Compound; Space group; Case; Functional; Remark; Result; measured
cubic Cl6 Tl2 W1; Fm-3m, No. 225; (111) face, 17.4 Å film; PET-OMAD-S (machine-learned potential); -; surface energy per unit area 0.07 J m⁻²; -
orthorhombic Au1 O2 Rb1; Cmcm, No. 63; -; PBEsol; -; atomic volume 21.5 Å^3/atom; volume = 20.89 Å³/atom (diffraction)
hexagonal Al1 H1 N2 Sn1; P-6m2, No. 187; neutral hydrogen vacancy (V_H), 30-atom cell, from the pure elements; PBEsol; -; E_form 0.48 eV; -
rhombohedral ordered Sc0.5Al0.5N; R-3m, No. 166; neutral nitrogen vacancy (V_N) (next to 6 Sc), 32-atom cell, from the pure elements; r2SCAN; -; E_form 4.72 eV; -
BaTiNi2Sb2; R3m; (11-20) surface, 4.3 Å film; MACE-MPA-0 (machine-learned potential); -; surface energy per unit area 0.88 J m⁻²; -
3R-CuInO2; -; (11-20) face, 5.0 Å film; PBEsol; -; electron affinity (EA) 4.29 eV; -
rhombohedral Co1 Rh1; R-3m, No. 166; (10-10) face, 6.1 Å film; PBE; -; "mean NN distance 2.503 Å; vertical distance between the film's topmost and bottommost nuclei 5.178 Å; minimum nearest-neighbour distance 2.413 Å"; -
trigonal Ge; P-3m1, No. 164; aluminum on a lattice site (Al_Ge), 1 in 36; PBEsol; -; substitution energy 0.24 eV; -
M'-type YTaO4; -; neutral tantalum-on-yttrium antisite defect (Ta_Y), 24-atom cell; PBE; doubtful; largest single-site spin moment (m_max) 0.501 Bohr magnetons; -
ZrO2; P42/nmc; neutral Zr vacancy, 24-atom cell; r2SCAN; -; "net spin magnetisation per cell 4 Bohr magnetons; largest single-site spin moment (m_max) 0.650 Bohr magnetons"; -
monoclinic Cu1 Na1 O2; C2/m, No. 12; (010) face, 6.9 Å film; PBE; -; surface energy per unit area 1.60 J m⁻²; -
dhcp La; P63/mmc; (0001) surface, 21.2 Å film; PBE; -; "mean NN distance 3.654 Å; vertical distance between the film's topmost and bottommost nuclei 17.92 Å; minimum nearest-neighbour distance 3.610 Å"; -
monoclinic Ag1 F1 O3 S1; C2/m, No. 12; -; PBE+D3(BJ); -; atomic volume 14.7 Å^3/atom; -
AuAgTe4; P2/c; S substituting for Te (3-fold site), 1 in 16; PBEsol; doubtful: the reference from which the result counts may be unsound; "a-axis length 8.777 Å; unit-cell parameter b 4.372 Å; unit cell dimension c 10.02 Å; relative variation of the volume per atom 0.094 %"; -
hexagonal P2 S3 Y4; P-6m2, No. 187; chlorine-for-sulfur substitution (Cl_S), 1 in 9; LDA; -; substitution energy -0.12 eV; -
wurtzite MgTe; P6_3mc, No. 186; (10-10) face, 7.9 Å film; PBEsol; -; surface energy per unit area 0.32 J m⁻²; -
cubic Li1 Mn1 Pd2; Fm-3m, No. 225; -; PBEsol; -; "a-axis length 6.012 Å; volumetric mass density 8.399 g/cm^3; mean NN distance 2.603 Å; minimum nearest-neighbour distance 2.603 Å"; -
monoclinic Al2 Ga2 Hf1 Sc3; C2/m, No. 12; -; MACE-MPA-0 (machine-learned potential); -; incompressibility 83 GPa; -
tetragonal Cd3 S2 Se1; I-4m2, No. 119; phosphorus-for-selenium substitution (P_Se), 1 in 5; r2SCAN; -; "net spin magnetisation per cell 1 Bohr magnetons; largest single-site spin moment (m_max) 0.249 Bohr magnetons"; -
α-MgSO4; -; neutral magnesium-on-sulfur antisite defect (Mg_S), 36-atom cell; PBEsol; doubtful: the run may have ended in a false, metastable or unconverged electronic or spin state; net spin magnetisation per cell 4.003 Bohr magnetons; -
monoclinic Br1 I1 Nb1 O1; C2, No. 5; nanosheet, 1 layer; r2SCAN+rVV10; -; electron affinity (EA) 4.49 eV; -
rhombohedral ordered AlTe0.5Se0.5; R3m, No. 160; nanosheet, 2 layers; LDA; -; electron affinity (EA) 3.99 eV; -
cubic Ti2C; -; (001) face, 6.5 Å film; r2SCAN; -; density of states within about 0.2 eV of the Fermi energy 0.742 states/eV per atom; -
Na3LiBr2Cl2; Cmm2; -; GW (G₀W₀@PBE); -; calculated band gap E_g 7.13 eV; -
tetragonal ordered Mg2CdPI2.5Cl0.5; I4/mmm, No. 139; -; PET-OMat-S (machine-learned potential); -; "G_H 22.59 GPa; aggregate Young's modulus Y (VRH) 57.50 GPa; max. Γ phonon freq. (computed cell) 246.0 cm⁻¹"; -
tetragonal ordered PbHf0.5Ti0.5O3; I4/m, No. 87; -; PBEsol; -; "volumetric mass density 9.532 g/cm^3; mean NN distance 2.110 Å; a-axis length 5.638 Å; unit cell dimension c 8.076 Å; avg. distance from Pb to its 12 NNs 2.837 Å"; -
tetragonal ordered Sn0.75Si0.25; I-42d, No. 122; (110) face, 11.2 Å film; PBEsol; -; density of states within about 0.2 eV of the Fermi energy 0.385 states/eV per atom; -
tetragonal As2 Ba1 O1 Ti2; P4/mmm, No. 123; neutral arsenic vacancy (V_As), 24-atom cell, from the pure elements; PET-OMat-S (machine-learned potential); -; E_form 2.50 eV; -
CrB-type CaSi; -; (100) face, 11.2 Å film; LDA; -; density of states within about 0.2 eV of the Fermi energy 0.554 states/eV per atom; -
CoP3 skutterudite; -; platinum-for-cobalt substitution (Pt_Co), 1 in 8; revPBE; doubtful: it includes the strain energy of another functional's geometry; substitution energy 0.51 eV; -
orthorhombic Ta1 W2; Fmmm, No. 69; (010) face, 6.9 Å film; PBE; -; electron work function 4.85 eV; -
orthorhombic Hf1 N5 Nb1 Ti1 Zr2; Imm2, No. 44; -; MACE-MPA-0 (machine-learned potential); -; "shear sound speed (polycrystalline) 3.663 km/s; θ_D^el 542.3 K"; -